First-principles data

r2SCAN+rVV10 predicts that Cs2AgF4 in Cmce has an energy of cohesion of 3.55 eV atom⁻¹.
In experiments on Na2WO4 (Fd-3m), the formation enthalpy is -370.2 kcal/mol (298 K). HSE06 predicts that cubic Na2WO4 has a ΔE_f of -2.16 eV atom⁻¹.
G₀W₀@PBE predicts that KAg2SbS3 in P-1 (at the r²SCAN equilibrium geometry) has a theoretical band-gap energy of 2.64 eV.
As measured, Mg (P63/mmc) has a = 3.209, c = 5.211 Å (hcp, 298 K, average of several determinations). LAK gives α-Mg a lattice constant a of 3.154 Å and a unit-cell parameter c of 5.182 Å.
In the lab, RbI (Fm-3m) shows a longitudinal speed of sound of 2.231 km/s (NaCl structure, polycrystal, derived from elastic constants and density, VRH average), a transverse speed of sound of 1.198 km/s (298 K) and a Debye temperature of 108 K (NaCl structure, 298 K, from elastic constants). revPBE gives B1 RbI a longitudinal velocity of sound of 2.03 km s⁻¹, a shear-wave speed of 1.15 km s⁻¹ and a Debye characteristic temperature of 98.0 K.
BLYP predicts that BaNd2ZnO5 in I4/mcm has a high-frequency dielectric constant of 4.64.
optB88-vdW predicts that KAg2SbS4 in I-42m has a theoretical band-gap energy of 0.09 eV.
Experiment gives HfAl2 (P63/mmc) a = 5.241, c = 8.674 Å (powder X-ray diffraction). r2SCAN+D4 predicts that hexagonal Laves phase HfAl2 has a lattice constant a of 5.221 Å and a unit-cell parameter c of 8.625 Å.
HSE06+D3 gives rock-salt ZrC in Fm-3m a theoretical band-gap energy of 0.00 eV.
When ErBiW2O9 (Pnma) is measured, the volume is 13.79 Å³/atom (293 K, diffraction). PBE+U gives ErBiW2O9 in Pnma a V/N of 14.0 A^3/atom.
Experimentally, LaAl2 (Fd-3m) has a = 8.16 Å (C15 (Cu2Mg type)). r2SCANh predicts that cubic Laves phase LaAl2 in Fd-3m has a lattice constant a of 8.126 Å.
rev-vdW-DF2 predicts that MnP-type IrSi in Pnma has a theoretical band-gap energy of 0.00 eV.
As measured, YSb (Fm-3m) has a volume of 29.28 Å³/atom (diffraction). revPBE predicts that rocksalt YSb has a V/N of 30.5 A^3/atom.
Measurements on Ni (Fm-3m) find a shear modulus of 75 GPa (fcc), a Young's modulus of 207 GPa (bulk), a Poisson's ratio of 0.309 (polycrystal, static optical interferometry), a C11 of 261 GPa and a C12 of 154.9 GPa (single crystal, 300 K). revPBE+D3 predicts that fcc Ni has a G (polycrystalline average) of 114 GPa, a tensile modulus (isotropic) of 292 GPa, a Poisson coefficient ν in the isotropic approximation of 0.283, an elastic constant C11 of 316 GPa, an elastic constant C12 of 179 GPa and an elastic constant C13 of 179 GPa.
B3LYP predicts that RbTi2(PO4)3 in R-3c has a ΔE_f of -2.78 eV atom⁻¹.
r2SCANh predicts that β-GeS2 in P21/c has a theoretical lowest direct bandgap of 3.44 eV.
PBE+U gives KAg11V4O16 in Pbca a V/N of 15.2 A^3/atom.
Measurements on Bi2O2Se (I4/mmm) find a formation enthalpy of -437.7 kJ/mol (298 K, temperature dependence of measured decomposition pressure). optB88-vdW gives Bi2O2Se in I4/mmm a ΔE_f of -1.10 eV atom⁻¹.
When RuAl (Pm-3m) is measured, the formation enthalpy is -0.64 eV/atom. SCAN gives B2 RuAl in Pm-3m a ΔE_f of -0.85 eV atom⁻¹.
Experiment gives Co (P63/mmc) a bulk modulus of 183 GPa. AM05 gives hcp Co a B_0 of 245 GPa.
As measured, SrMoO4 (I41/a) has a volume of 14.71 Å³/atom (diffraction). vdW-DF3-opt2 gives scheelite-type SrMoO4 in I41/a a V/N of 14.5 A^3/atom.
HSEsol gives magnetoplumbite (PbFe12O19) a site-resolved spin magnetic moment of Fe of 3.97 μB and a site-resolved spin magnetic moment of O of 0.39 μB.
Experiment gives LuFeO3 (Pnma) a = 5.215, b = 5.554, c = 7.564 Å (orthorhombic perovskite, Pbnm setting, powder XRD, on the paper's own axes). RPBE gives orthorhombic LuFeO3 a lattice constant a of 5.635 Å, a lattice parameter b of 7.748 Å and a unit-cell parameter c of 5.268 Å.
In experiments on YB6 (Pm-3m), a = 4.08 Å (CaB6 type). HSE06+D3 gives YB6 in Pm-3m a lattice constant a of 4.047 Å.